Computed values

[r²SCAN] Cs2AgF4 (Cmce): cell volume per atom = 21.3 Å^3/atom; vs experimental value: Cs2AgF4 (I4/mmm): volume 21.27 Å³/atom (diffraction)